* Y3GaSe2 (space group Immm): HSE06 atomic volume 24.5 Å³/atom
* trigonal O2 Sr1 Zn1 (space group P3₁21): vdW-DF-cx atomic volume 15.1 Å³/atom [lab value: O2 Sr1 Zn1 (Pnma): volume 13.90 Å³/atom (diffraction)]
* tetragonal In1 Ti2 W1 (space group P4/mmm): PBEsol atomic volume 17.0 Å³/atom
* monoclinic Ag1 Na1 O2 (space group C2/c): r2SCAN+D4 atomic volume 14.5 Å³/atom
* tetragonal Cd1 Mg2 Se4 Zn1 (space group P4̄2m): r2SCAN atomic volume 26.0 Å³/atom
* RbKAu2C4 (space group I4/mmm): PBEsol atomic volume 24.5 Å³/atom
* monoclinic Hg2 Pb1 S5 Se1 Zn3 (space group Cm): PET-MAD-S 1.6 (machine-learned potential) atomic volume 23.7 Å³/atom
* hexagonal-diamond Ge, (0001) in-plane biaxial strain of +2.4%: r2SCAN atomic volume 23.7 Å³/atom [lab value: unstrained Ge (Fd-3m): volume 22.64 Å³/atom (298 K, diffraction)]